Simulation summary

Compound & Space group & System & lab value & Method & Remark & Result \\
\hline
BaV2O6·H2O & P212121 & - & - & HSE & - & B$_{0}$ 28 GPa \\
scheelite-type BaWO$_{4}$ & - & on the r2SCAN structure & bulk modulus 57 GPa & RPA & - & B$_{0}$ 66 GPa \\
CsCl-type YRh & - & - & - & r2SCAN+D3 & - & spin moment of rhodium 0.00 μB \\
rhombohedral CsGeCl$_{3}$ & - & - & - & HSE06+D3 & - & formation enthalpy -1.55 eV atom⁻¹ \\
Cu1 Nb2 Se12 Tl3 & P2$_{1}$/c & - & - & GGA-PBEsol & - & cell length a 9.536 angstrom; b-axis lattice constant 13.187 angstrom; lattice parameter c 16.724 angstrom; lattice parameter β 118.16 ° \\
Mn3Ta2O8 & I41/a & on the r2SCAN+U structure & - & r2SCANh & - & calculated band-gap energy 3.43 eV \\
rock-salt ZrN & Fm$\bar{3}$m & - & formation enthalpy -365.3 kJ/mol (298 K, NIST-JANAF thermochemical tables) & rev-vdW-DF2 & - & formation enthalpy -1.94 eV atom⁻¹ \\
Aurivillius-phase SrBi$_{2}$Nb$_{2}$O$_{9}$ & Cmc2$_{1}$ & - & a = 25, b = 5.506, c = 5.506 Å (diffraction, on the paper's own axes) & MS2 & - & cell length a 24.904 angstrom; b-axis lattice constant 5.563 angstrom; lattice parameter c 5.578 angstrom \\
Ge3 Na1 P3 & Pmc2$_{1}$ & - & a = 3.628, b = 8.407, c = 10.332 Å (93 K, diffraction, on the paper's own axes) & AM05 & - & cell length a 3.614 angstrom; b-axis lattice constant 8.464 angstrom; lattice parameter c 10.405 angstrom \\
Cl1 Na1 O3 & P2$_{1}$3 & - & - & revPBE+D3 & - & calculated band-gap energy 5.62 eV \\
K2 Mo2 O7 & P$\bar{1}$ & - & - & r2SCAN0 & - & calculated band-gap energy 6.09 eV \\
rock-salt SnTe & Fm-3m & - & zone-centre TO phonon 3.2 meV (rock salt, 4 K) & HSE & negative for an imaginary frequency, so the structure is unstable in this method; without LO-TO splitting & highest phonon wavenumber at q = 0 (without LO–TO splitting) -49 cm-1 \\
I4 Te1 & I4$_{1}$/amd & - & a = 16.12, c = 11.2 Å (tetragonal, X-ray diffraction) & HSE06+D3 & - & cell length a 16.585 angstrom; lattice parameter c 11.544 angstrom \\
zinc-blende CdTe & - & - & C44 19.9 GPa (cubic, single crystal) & vdW-DF2 & - & second-order elastic constant C$_{33}$ 37.9 GPa; second-order elastic constant C$_{44}$ 15.4 GPa; second-order elastic constant C$_{66}$ 15.4 GPa \\
B4 Y1 & P4/mbm & - & volume 10.16 Å³/atom (diffraction) & vdW-DF-cx & - & cell volume per atom 10.1 Å³ per atom \\
P2 Se5 & P2$_{1}$/c & on the r2SCAN+rVV10 structure & - & DD-RSH-CAM with spin-orbit coupling & - & calculated E$_{g}$ (direct) 2.29 eV \\
Ce2O3 & P-3m1 & - & - & rVV10 & - & total magnetic moment per atom 0.40 μ_B/atom \\
Co2MnGe & Fm-3m & - & ordered moment 0.75 μB (for Co, spin moment, neutron scattering), ordered moment 3.6 μB (L21, for Mn) & rev-vdW-DF2 & - & spin moment of cobalt 1.02 μB; spin moment of manganese 2.95 μB \\
perovskite DyFeO$_{3}$ & - & - & - & r2SCAN+D3 & 4f moments left out & spin moment of iron 3.79 μB \\
C14 CaMg$_{2}$ & - & - & volume 28.62 Å³/atom (diffraction) & HSE & - & cell volume per atom 28.6 Å³ per atom \\
rock-salt EuS & Fm-3m & - & zone-centre TO phonon 178 cm⁻¹ (300 K) & PBE+D3 & without LO-TO splitting & highest phonon wavenumber at q = 0 (without LO–TO splitting) 216 cm-1 \\
In2 Te4 Zn1 & I$\bar{4}$ & - & band gap 1.4 eV (indirect, photoconductivity) & HSE06, corrected for spin-orbit coupling & - & calculated band-gap energy 1.41 eV \\
Li2EuGeS4 & I-42m & on the r2SCAN structure & optical gap 2.54 eV (reported as an indirect gap, at an unstated temperature) & HISS & - & calculated band-gap energy 2.78 eV \\
Bi2 O5 Sr2 & Pnma & - & - & HSE & - & cell volume per atom 19.2 Å³ per atom \\
cubic Laves phase YbAl$_{2}$ & - & - & - & vdW-DF2 & - & cell volume per atom 21.0 Å³ per atom \\
LaCoGe3 & I4mm & - & - & B3LYP & - & Debye temp. 338 K \\
demicheleite-(Cl) (BiSCl) & - & - & formation enthalpy -207.5 kJ/mol (powder, 298 K, decomposition pressure measurements) & LDA & - & formation enthalpy -0.77 eV atom⁻¹ \\
Ba3MgSb2O9 & P63/mmc & - & - & GGA-PBE & - & calculated E$_{g}$ (direct) 2.76 eV \\
Al2 Ni1 Y1 & Cmcm & - & - & revPBE & - & formation enthalpy -0.65 eV atom⁻¹ \\
I4 Si1 & Pa$\bar{3}$ & - & a = 12.01 Å (cubic) & PBE+D3 & - & cell length a 11.789 angstrom \\
cubic diamond (C) & - & - & zone-centre TO phonon 1332 cm⁻¹ (diamond, 12C isotope, Raman), zone-centre LO phonon 1333 cm⁻¹ (diamond) & BLYP & - & frequency of the q = 0 transverse optical mode 1261 cm-1; LO phonon frequency at Γ 1261 cm-1 \\
B20 CoSi & P2$_{1}$3 & - & C11 345.3 GPa (single crystal, 300 K), C12 133.2 GPa (single crystal, 6.5 K, sound velocities) & B3LYP & - & isotropic shear modulus 109 GPa; E (polycrystalline average) 275 GPa; isotropic transverse contraction ratio 0.268; second-order elastic constant C$_{11}$ 321 GPa; second-order elastic constant C$_{12}$ 136 GPa; second-order elastic constant C$_{13}$ 136 GPa \\